Simulation summary

| formula | symmetry | system | functional | remark | result | experiment |
|---|---|---|---|---|---|---|
| brookite TiO2 | Pbca, no. 61 | +0.8% biaxial strain in the (010) plane | GFN1-xTB (tight binding) | - | cell volume per atom 9.7 Å3/atom | unstrained TiO2 (Pbca): volume 10.72 Å³/atom (diffraction) |
| tetragonal LaFeAl2O6 | I-42m, no. 121 | - | PBEsol | not the ground state | density ρ 5.736 g/cc; average distance from each atom to its closest neighbor 1.961 Å; cell length a 5.206 Å; lattice constant c 7.364 Å; mean Fe-site bond distance (CN = 4) 2.088 Å | - |
| monoclinic ZrRu3Si2Ge2 | Pm, no. 6 | - | r2SCAN | - | average first-shell bond length around the Ru site 2.648 Å | - |
| rhombohedral Zn2STe | R3m, no. 160 | +0.75% uniaxial strain along [0001] | PBE | - | lowest zone-center optical phonon frequency (negative if imaginary) 53.75 cm-1 | - |
| tetragonal SnHfO4 | I4_1/a, no. 88 | on the lattice of SnGeO4 | PBEsol | - | average distance from each atom to its closest neighbor 1.966 Å; mean Hf-site bond distance (CN = 4) 2.047 Å | - |
| monoclinic Ag2Cu3NiSn2 | Pm, no. 6 | +3% uniaxial strain along [001] | MACE-MPA-0 (machine-learned potential) | - | energy difference ΔE with respect to the unstrained lattice 3.425 meV atom⁻¹; tension-positive uniaxial stress 2.162 GPa | - |
| AgCu3Ni2Sn2 | Amm2 | +1.5% biaxial strain in the (010) plane | PBE | - | cell volume per atom 15.0 Å3/atom | - |
| hexagonal K3NiSi2O7 | P6_3/mmc, no. 194 | - | PBE+U | - | enthalpy of formation -2.38 eV per atom | - |
| B2PN | - | sheet, +1.5% biaxial strain in its plane | AM05 | - | energy difference ΔE with respect to the unstrained lattice 11.59 meV atom⁻¹; average in-plane stress σ2D (+ tensile, − compressive) 3.329 N/m | - |
| hexagonal InSc3N4 | P-6m2, no. 187 | - | PBE+D3(BJ)-ATM | - | calculated Eg^dir 1.306 eV | - |
| monoclinic Fe2Co3PtNi6 | Pm, no. 6 | +2% biaxial strain in the (010) plane, other dimensions held | PBEsol | doubtful | energy difference ΔE with respect to the unstrained lattice 12.43 meV atom⁻¹ | - |
| monoclinic Li2WO3 | C2/c, no. 15 | - | PBE | - | N(E) within ~0.4 eV of EF 0.216 states/eV per atom | - |
| Ga4Al2P3Sb3 | Pm | - | PET-OMat-S (machine-learned potential) | - | G_Hill 33.76 GPa; isotropic Young's modulus in the Voigt–Reuss–Hill (VRH) scheme 84.54 GPa; ν_VRH 0.252; empirical-model Hv 5.098 GPa; aggregate compressional wave velocity VP 4.848 km s⁻¹; transverse elastic wave velocity in the polycrystal 2.792 km s⁻¹ | - |
| β-Lu2Si2O7 | - | - | PET-MAD-S 1.6 (machine-learned potential) | - | cell volume per atom 12.5 Å3/atom | volume 12.51 Å³/atom (293 K, diffraction) |
| CoAgSi2As2 | R3m | - | PBE | - | N(E) within ~0.2 eV of EF 0.446 states/eV per atom | - |
| monoclinic Ag4PdCoSn2 | Pm, no. 6 | - | SevenNet-l3i5 (machine-learned potential) | without LO-TO splitting | highest-frequency Γ mode without LO–TO splitting 165 cm-1 | - |
| rhombohedral Zn2ScAl3O8 | R-3m, no. 166 | - | HSE06 | - | calculated Eg^dir 5.463 eV | - |
| tetragonal LaYAl2O6 | I-42m, no. 121 | at 16 GPa | PBEsol | - | cell volume per atom 9.8 Å3/atom | - |
| monoclinic Pt4GeSi3 | Pm, no. 6 | - | PET-OMat-S (machine-learned potential) | - | lowest zone-center optical phonon frequency (negative if imaginary) -29.73 cm-1 | - |
| HfTaSSe3 | - | nanosheet | PBEsol | doubtful | E_vac − EF 4.99 eV | - |
| orthorhombic TaNbP2 | Imm2, no. 44 | +1.5% uniaxial strain along [010] | MACE-MPA-0+D3(BJ) (machine-learned potential) | - | energy difference ΔE with respect to the unstrained lattice 3.453 meV atom⁻¹; tension-positive uniaxial stress 4.866 GPa | - |
| rhombohedral CuCo2Ni | R-3m, no. 166 | - | EAM (force field) | - | G_Hill 67.85 GPa; isotropic Young's modulus in the Voigt–Reuss–Hill (VRH) scheme 178.4 GPa; elastic stiffness constant C11 280.3 GPa; elastic stiffness constant C12 116.2 GPa; elastic stiffness constant C13 89.47 GPa; elastic stiffness constant C33 295.6 GPa | - |
| C15 CaPd2 | - | - | PBEsol | - | N(E) within ~0.2 eV of EF 0.571 states/eV per atom | - |
| cubic CdV2O6 | Fm-3m, no. 225 | - | HSEsol | - | calculated Eg^dir 0.885 eV | - |
| cubic PdPt3 | Pm-3m, no. 221 | - | EAM (force field) | - | aggregate compressional wave velocity VP 4.378 km s⁻¹; transverse elastic wave velocity in the polycrystal 1.824 km s⁻¹; Debye temperature from elastic wave velocities 249.6 K | - |
| trigonal Al5GaP6 | P31m, no. 157 | - | PET-OMat-S (machine-learned potential) | - | enthalpy of formation -0.59 eV per atom | - |
| rhombohedral Ti3Ta2Nb2N7 | R3m, no. 160 | - | PBE | - | cell length a 3.059 Å; lattice constant c 53.38 Å; density ρ 9.092 g/cc; average distance from each atom to its closest neighbor 2.159 Å | - |
| monoclinic Nb3ZrC2 | Cm, no. 8 | - | PET-OMat-S (machine-learned potential) | - | enthalpy of formation -0.52 eV per atom | - |
| WMoAl10 | P312 | at 4 GPa | PBE | - | cell volume per atom 15.0 Å3/atom | - |
| ScInNb2S4Se4 | - | nanosheet, +4% biaxial strain in its plane | PBEsol | doubtful | conduction band minimum below the vacuum level 5.53 eV | - |
| monoclinic TiFe5Co6 | P2/m, no. 10 | +1.5% shear strain between [001] and [010] | LDA | - | average distance from each atom to its closest neighbor 2.379 Å; shortest center-to-vertex distance in the Fe coordination polyhedron 2.365 Å; maximum distance from Fe to its first-shell neighbors 2.848 Å | - |
| rhombohedral ZrNbGeSi | R3m, no. 160 | - | PW91 | doubtful: it includes the strain energy of another functional's geometry | enthalpy of formation -0.47 eV per atom | - |